Computed values

- YAl4N5 [R-3m]: r2SCAN hole mass (harmonic mean over directions) 0.479 m_e
- GaAlN2 [Pm], -0.75% biaxial strain in the (100) plane: PET-OMat-S+D3(BJ) (machine-learned potential) energy relative to the unstrained cell 1.883 meV/atom, mean in-plane stress, positive in tension -4.530 GPa
- Sc2Cd3SnO8 [Cm], +2% uniaxial strain along [001]: SevenNet-0+D3(BJ) (machine-learned potential) energy relative to the unstrained cell 1.531 meV/atom, uniaxial stress, positive in tension 1.801 GPa
- 1T-platinum diselenide, -2% biaxial strain in the (0001) plane: PBE+D3(BJ) volume 19.6 Å³ per atom [experiment: unstrained PtSe2 (P-3m1): volume = 20.18 Å³/atom (diffraction)]
- chromium(III) telluride [R-3]: PET-OMat-S (machine-learned potential) volume 25.3 Å³ per atom [experiment: Cr2Te3 (P-31c): volume = 24.27 Å³/atom (diffraction)]
- Y2TiAlO6 [P4/mmm]: SevenNet-l3i5 (machine-learned potential) bulk modulus 204 GPa
- tin dioxide [P4_2/nmc]: PBE density 7.007 g/cm³, lattice constant a 3.598 Å, lattice constant c 5.519 Å [experiment: SnO2 (cassiterite, P42/mnm): density = 6.95 g/cm³ (single crystal)]
- Fe3Pt2Ni3 [Pmmm], -1% biaxial strain in the (010) plane: PBEsol longest distance from Pt to its first shell of neighbours 2.581 Å, strain normal to the (010) plane 1.060 %
- ZrO2 [P42/nmc], -1.5% biaxial strain in the (001) plane, other dimensions held: HSE06@PBE calculated smallest direct gap 6.292 eV [experiment: ZrO2 (tetragonal, P42/nmc): smallest direct gap = 5.87 eV (film, nanostructure, 5 nm layers in Al2O3 nanolaminate, Al2O3 absorption subtracted, optical transmission and reflection)]
- zirconium monosulfide [P6_3/mmc]: MACE-MPA-0 (machine-learned potential) volume 17.7 Å³ per atom [experiment: ZrS (P4/nmm): volume = 19.88 Å³/atom (diffraction)]
- SnZrO3 [R3m], +0.5% biaxial strain in the (0001) plane: PBE+D3(BJ)-ATM static dielectric constant 27.0
- PbNbO3 [Pm-3m]: PBEsol density 8.823 g/cm³, mean distance to the nearest neighbour 2.183 Å, lattice constant a 4.031 Å, mean distance from the Pb site to its 12 nearest neighbours 2.851 Å
- arsenic, two-dimensional structure, +1% biaxial strain in its plane: PW91 (remark: doubtful: the gap is so narrow that the bands may be crossed or inverted) calculated smallest direct gap 0.098 eV
- Be2Zn3S4Se [R3m]: PBEsol (remark: without LO-TO splitting) highest zone-center phonon frequency 618 cm⁻¹
- YRe2SiC [Cmcm], at 2 GPa: PBE longest distance from Y to its first shell of neighbours 2.714 Å, change in volume -0.944 %
- HfVSe4, sheet, -0.5% uniaxial strain along a shortest lattice vector: PBEsol work function 5.33 eV